{"formula": "Ga3 La1 Ru1", "sg": "No. 107", "xc": "r2SCAN+rVV10", "density [g/cm³]": 7.64, "energy above competing phases [meV/atom]": 106, "cohesive energy [eV/atom]": 4.54, "states at Fermi level [per eV per atom]": 0.55}
{"formula": "Ca1 Ge2 O5", "sg": "No. 2", "xc": "r2SCAN+rVV10", "formation energy [eV per atom]": -2.4}
{"formula": "ilmenite ZnSnO3", "xc": "G0W0 with spin-orbit coupling", "calculated band gap [eV]": 3.7, "expt.": "band gap 3.7 eV (powder, optical absorption)"}
{"formula": "AgScSe2", "sg": "P-3m1", "case": "(10-13) surface", "xc": "r2SCAN+rVV10", "remark": "perhaps lowered by a distortion", "surface energy [J/m²]": 0.7}
{"formula": "In2S3", "sg": "I41/amd", "case": "Nb on In's site", "xc": "the study of a defect in HSE06 (with r2SCAN's lattice and size correction)", "defect's donor level by HSE06, below the conduction-band bottom [eV]": 0.48, "defect's deepest level by HSE06, from the nearer band edge [eV]": 0.70}
{"formula": "Al3 Zn1(221)", "sg": "No. 221", "xc": "DFT (r2SCAN)", "surface energy [J/m²]": 0.9}
{"formula": "Fe1 O6 Ta1 Ti1", "sg": "No. 102", "xc": "DFT (r2SCAN)", "energy of the cheapest swap of two unlike atoms [eV]": 0.06}
{"formula": "Fe1 Si3", "sg": "No. 11", "xc": "DFT (r2SCAN)", "formation energy [eV per atom]": -0.1}
{"formula": "As1 S2", "sg": "No. 12", "xc": "rev-vdW-DF2", "volume [Å³ per atom]": 21}
{"formula": "As1 Ge1 Y2", "sg": "No. 63", "xc": "DFT (r2SCAN)", "magnetic moment [μB per atom]": 0.0}
{"formula": "Ba3 Bi2 O1", "sg": "No. 63", "xc": "r2SCAN+rVV10", "magnetic moment [μB per atom]": 0.0}
{"formula": "Sb2 Te3", "sg": "No. 166", "case": "Zn at the Sb position (Zn_Sb)", "xc": "the study of a defect (r2SCAN+rVV10, against HSE06's band edges)", "defect's formation energy in mid-gap, under the growth that favours it [eV]": 0.20, "defect's formation energy in mid-gap on its cheapest site, under the growth that favours it [eV]": 0.20}
{"formula": "Al1 In1 O2", "sg": "No. 166", "xc": "r2SCAN+rVV10", "density [g/cm³]": 6.21, "energy above competing phases [meV/atom]": 60, "cohesive energy [eV/atom]": 5.47, "states at Fermi level [per eV per atom]": 0.00}
{"formula": "O3 Sr2 Zn1", "sg": "No. 15", "xc": "DFT (r2SCAN)", "shear modulus [GPa]": 46, "Young's modulus [GPa]": 118}
{"formula": "CuMg15S16", "sg": "I4/mmm", "xc": "r2SCANh", "density [g/cm³]": 2.79, "energy above competing phases [meV/atom]": 27}
{"formula": "β-Si3N4", "sg": "P63/m", "xc": "QSGW with the vertex", "band gap by QSGW with the vertex [eV]": 7.46, "least direct gap by QSGW with the vertex [eV]": 7.68, "expt.": "Si3N4 (amorphous): band gap 5.0 eV (stoichiometric); Si3N4 (c (cubic), Fd-3m): band gap 4.8 eV"}
{"formula": "As8 B16 N1 P7(110)", "sg": "No. 82", "xc": "DFT (r2SCAN)", "surface energy [J/m²]": 1.8}
{"formula": "As3 Ce2 Cu2 O1(104)", "sg": "No. 129", "xc": "RPBE", "adsorption energy of O by RPBE [eV]": -1.756, "adsorption energy of OOH by RPBE [eV]": 1.56, "adsorption energy of O less that of OOH by RPBE [eV]": -3.32}
{"formula": "O6 Sn2 Ti1", "sg": "No. 136", "xc": "hybrid DFT (HSE06)", "calculated band gap [eV]": 3.6}
{"formula": "Ca47 Mo1 O16 Sn16", "sg": "No. 139", "xc": "DFT (r2SCAN)", "formation energy [eV per atom]": -1.8}
{"formula": "Ge1 O1 Ti3", "sg": "No. 63", "xc": "DFT (r2SCAN)", "shear modulus [GPa]": 86, "Young's modulus [GPa]": 223}
{"formula": "krutaite (CuSe2)", "xc": "DFT (r2SCAN)", "calculated band gap [eV]": 0.0, "expt.": "band gap 0 eV (a metal, no gap)"}
{"formula": "Al2 Cu4 Ti3", "sg": "No. 63", "xc": "DFT (r2SCAN)", "volume [Å³ per atom]": 14}
{"formula": "As1 Be1 O4 Tl1", "sg": "No. 33", "xc": "DFT (r2SCAN)", "density [g/cm³]": 5.85, "energy above competing phases [meV/atom]": -61, "cohesive energy [eV/atom]": 4.68}